Computed values

With AFQMC on the volume (with the RPA's size correction), we obtain for CaTi2O4-type MgAl2O4 a bulk modulus by AFQMC of 208 GPa, a volume by AFQMC of 8.58 Å³ per atom and a correction by AFQMC to the volume of 0.7 %. When it is measured, the bulk modulus is 219 GPa (powder, synchrotron X-ray diffraction in a diamond anvil cell). When MgAl2O4 (Fd-3m) is measured, the volume is 9.45 Å³/atom (diffraction).
With AFQMC on the volume (with the RPA's size correction and r2SCAN's curve), we obtain for AlSiCN in No. 156 a bulk modulus by AFQMC of 212.1 GPa and a volume by AFQMC of 10.46 Å³ per atom.
With AFQMC on the volume (with the RPA's size correction), we obtain for Sr3SbBr3 in No. 221 a bulk modulus by AFQMC of 27 GPa, a volume by AFQMC of 37.09 Å³ per atom and a correction by AFQMC to the volume of -2.4 %.
With AFQMC on the volume (with the RPA's size correction), we obtain for Sr2ZnTeO6 in No. 12 a bulk modulus by AFQMC of 146.5 GPa, a volume by AFQMC of 12.50 Å³ per atom and a correction by AFQMC to the volume of -0.6 %.
With AFQMC on the volume (with the RPA's size correction), we obtain for T2-MgAl2C2 in P-3m1 a bulk modulus by AFQMC of 138 GPa, a volume by AFQMC of 11.48 Å³ per atom and a correction by AFQMC to the volume of 0.7 %. In experiments on it, the volume is 11.49 Å³/atom (298 K, diffraction).
Calculations on Ba3Sc2O5Te in No. 123 with AFQMC on the volume (with the RPA's size correction) yield a bulk modulus by AFQMC of 77.4 GPa, a volume by AFQMC of 18.93 Å³ per atom and a correction by AFQMC to the volume of -0.7 %.
With AFQMC on the volume (with the RPA's size correction), we obtain for GaAlN2 in P3m1 a bulk modulus by AFQMC of 199 GPa, a volume by AFQMC of 10.99 Å³ per atom and a correction by AFQMC to the volume of 0.8 %.
Calculations on trigonal Mg3As2 with AFQMC on the volume (with the RPA's size correction) yield a bulk modulus by AFQMC of 55.8 GPa, a volume by AFQMC of 21.19 Å³ per atom and a correction by AFQMC to the volume of 0.1 %. As measured, Mg3As2 (Pn-3m) has a volume of 22.70 Å³/atom (diffraction).
Calculations on Sr3PN in Pm-3m with AFQMC on the volume (with the RPA's size correction and r2SCAN's curve) yield a bulk modulus by AFQMC of 53.8 GPa and a volume by AFQMC of 25.60 Å³ per atom.
Calculations on AlGeO3 in No. 162 with AFQMC on the volume (with the RPA's size correction) yield a bulk modulus by AFQMC of 155 GPa, a volume by AFQMC of 11.67 Å³ per atom and a correction by AFQMC to the volume of 0.2 %.
Calculations on RbMgBr3 in No. 194 with AFQMC on the volume (with the RPA's size correction) yield a bulk modulus by AFQMC of 19 GPa, a volume by AFQMC of 29.97 Å³ per atom and a correction by AFQMC to the volume of -1.4 %.
Calculations on inverse perovskite Rb3AuO with AFQMC on the volume (with the RPA's size correction) yield a bulk modulus by AFQMC of 19 GPa, a volume by AFQMC of 33.19 Å³ per atom and a correction by AFQMC to the volume of -0.7 %. Measurements on it find a volume of 33.29 Å³/atom (diffraction).